We ran PET-OMat-S (machine-learned potential) on Zn3HgCd4Te8 in C2 and found that its energy of formation is -0.4 eV/atom.
When CdS (wurtzite, P63mc) is measured, the bulk modulus is 62 GPa (298 K). When zinc-blende CdS in F-43m is calculated with MACE-MPA-0 (machine-learned potential), the bulk modulus is 51 GPa.
In experiments on CsGaSe3 (P21/c), the optical gap is 2.17 eV (at an unstated temperature, by diffuse reflectance, on a powder). When the (010) face of monoclinic CsGaSe$_3$ in P2$_1$/c (6.4 Å film) is calculated with PBE0@PBE, the computed smallest direct gap is 3.854 eV.
In experiments on MoS2 (2H monolayer, P63/mmc), the ionisation energy is 6.02 eV (monolayer, UPS). We ran DFT-LDA on a 2D slab of rhombohedral molybdenum disulfide (1 layer) and found that its ionization energy is 6.0 eV.
When trigonal AlGa$_5$N$_6$ in P31m is calculated with GGA-PBE, the computed smallest direct gap is 2.090 eV.
We ran GGA-PBEsol on orthorhombic TiNbGe$_2$Si$_2$ in F222 and found that its lattice constant a is 4.888 Å, its lattice constant b is 8.428 Å, its lattice constant c is 8.679 Å, its density is 6.357 g/cm³, its mean distance to the nearest neighbour is 2.575 Å and its shortest distance between two atoms is 2.561 Å.
When a neutral O vacancy (site 1 of 8) in SiO2 in P1 (24-atom cell, Si-rich) is calculated with r2SCAN meta-GGA (remark: doubtful: it includes the strain energy of another functional's geometry), the defect formation energy is 1.6 eV.
Experimentally, ZrN (Fm-3m) has a work function of 3.9 eV. We ran r2SCAN meta-GGA on the (10$\bar{1}$0) face of hexagonal zirconium nitride in P6$_3$/mmc (11.0 Å film) and found that its work function is 4.0 eV.
We ran PET-OMAD-S+D3(BJ) (machine-learned potential) on cubic AlB$_3$Sb$_4$ in P$\bar{4}$3m and found that its energy of formation is 0.4 eV/atom.
We ran DFT-LDA on cubic ScAl$_3$N$_4$ in P$\bar{4}$3m (remark: doubtful: it includes the strain energy of another functional's geometry) and found that its energy of mixing from AlN and ScN in the F-43m structure is 81.77 meV/atom.
When Y2Re4SiGeC2 in Amm2 is calculated with optB88-vdW (remark: doubtful: it includes the strain energy of another functional's geometry), the energy of mixing from YRe2SiC and YRe2GeC in the Cmcm structure is -1.364 meV/atom.
We ran WC on trigonal HfZr$_2$N$_3$ in P$\bar{3}$m1 and found that its density of states within about 0.2 eV of the Fermi level is 0.292 states/eV per atom.
We ran PBE+D3(BJ) on monoclinic In$_2$Al$_5$GaN$_2$As$_6$ in Cm (remark: doubtful: it includes the strain energy of another functional's geometry) and found that its energy of mixing from InGa3NAs3 and InAl3NAs3 in the Pmm2 structure is 9.112 meV/atom.
When triclinic TeSe$_8$ in P1 is calculated with GGA-PBE, the computed band gap is 0.8 eV.
In the lab, Si3N4 (phase not stated) shows a mean surface energy of 1.8 J/m² (powder, clean, not oxidised). We ran r²SCAN+D3(BJ) on the (0001) face of β-silicon nitride (5.9 Å film) (remark: doubtful: it includes the strain energy of another functional's geometry) and found that its surface energy is 3.1 J/m2.
Experiment gives ZnGeN2 (Pna21) a volume of 11.40 Å³/atom (diffraction). When rhombohedral zinc germanium nitride in R3m is calculated with MACE-MPA-0+D3(BJ) (machine-learned potential), the volume is 12 Å³/atom.